DFT (PBE) predicts that Tl₂Hg₃Te₄ (C2/c) has a total magnetic moment per atom of 0.0 μB per atom.
When PtGe (Pnma) is measured, the volume is 16.14 Å³/atom (diffraction). DFT (PBE) predicts that MnP-type PtGe (Pnma) has an atomic volume of 17 Å³/atom.
hybrid DFT (HSE06) predicts that TaOCl₂ (tantalum oxide dichloride) (C2/m) has a calculated band gap Eg of 1.8 eV.
Experiment gives SbOF (Pnma) a volume of 16.62 Å³/atom (diffraction). DFT (r2SCAN) gives L-antimony(III) oxyfluoride (Pnma) an atomic volume of 18 Å³/atom.
DFT (r2SCAN) predicts that Ba₂Os₂Ir₂B (Imm2) has an atomic volume of 21 Å³/atom.
DFT (r2SCAN) predicts that GdRu₄Sn₄Sb₂ (I-42m) has a total magnetic moment per atom of 0.0 μB per atom.
hybrid DFT (HSE06) gives Cs3Au(N3)2 (P4/nbm) a calculated band gap Eg of 3.5 eV.
DFT (r2SCAN) predicts that Ni₃Al₂Si₅ (I4/mmm) (no spin) has a heat of formation of -0.3 eV atom⁻¹.
DFT (r2SCAN) gives WIrP (P-62m) (no spin) an atomic volume of 14 Å³/atom.
DFT (r2SCAN) gives LaTa8N (I4/mmm) a heat of formation of -0.2 eV atom⁻¹.
DFT (r2SCAN) gives Sm5Mg12Ru4Cd3 (Cmmm) a D_calc of 5.65 g/cm^3, an energy above the convex hull of competing phases of 76 meV/atom and an electronic density of states at the Fermi level N(EF) of 0.47 per eV per atom.
DFT (r2SCAN) gives Zr₂Mn₃Be (R-3m) an atomic volume of 16 Å³/atom.
DFT (r2SCAN) predicts that EuIr₄Si₂ (Cmmm) has a heat of formation of -0.7 eV atom⁻¹.
hybrid DFT (HSE06) predicts that AlAsO₄ (aluminium arsenate) (I-4) has a calculated band gap Eg of 6.6 eV.
r2SCAN+U+rVV10 fit to orders gives TlCoCl3 (Pnma) (transition: Néel) a mean-field Néel temperature T_N from energy mapping of 299 K, a Curie–Weiss temperature ΘCW from exchange parameters fitted to magnetic orderings of -357 K, a spin-wave bandwidth from exchange constants fitted to magnetic orderings of 52 meV and a magnon velocity vm by energy-mapping analysis of 22.2 km/s.
DFT (r2SCAN) gives Cs₂GeSi (C2) a D_calc of 3.77 g/cm^3, an energy above the convex hull of competing phases of 10 meV/atom and a cohesive energy of 2.71 eV atom⁻¹.
DFT (r2SCAN) gives Tl₂BeBr₄ (P4₂/mcm) a total magnetic moment per atom of 0.0 μB per atom.
DFT (PBE) predicts that BaSi3 (I4/mmm) has a total magnetic moment per atom of 0.0 μB per atom.
DFT (PBE) predicts that NaGeTaO₅ (C2/c) has a calculated band gap Eg of 3.4 eV.
Experimentally, PbCl2 (orthorhombic, Pnma) has a band gap of 4.88 eV (298 K). hybrid DFT (HSE06) predicts that PbCl₂ (lead(II) chloride) (P6₃mc) has a calculated band gap Eg of 4.6 eV.
r2SCAN+U gives cubic perovskite potassium vanadium trifluoride a heat of formation of -3.1 eV atom⁻¹.
r2SCAN+rVV10 predicts that As₂Se₂S (R-3m) has an atomic volume of 22 Å³/atom.
As measured, CoFeCrO4 (spinel, Fd-3m) has a saturation moment per atom of 0.143 μB. r2SCAN+U gives CoFeCrO₄ (Imma) a largest atomic magnetic moment of 3.99 Bohr magnetons, a volume magnetization μ0M of 0.31 T and an energy change from FM to the most stable non-FM ordering of -75 meV per magnetic atom.
DFT (PBE) predicts that cubic perovskite cesium calcium hydride has a D_calc of 2.96 g/cm^3, an energy above the convex hull of competing phases of 12 meV/atom and a cohesive energy of 2.28 eV atom⁻¹.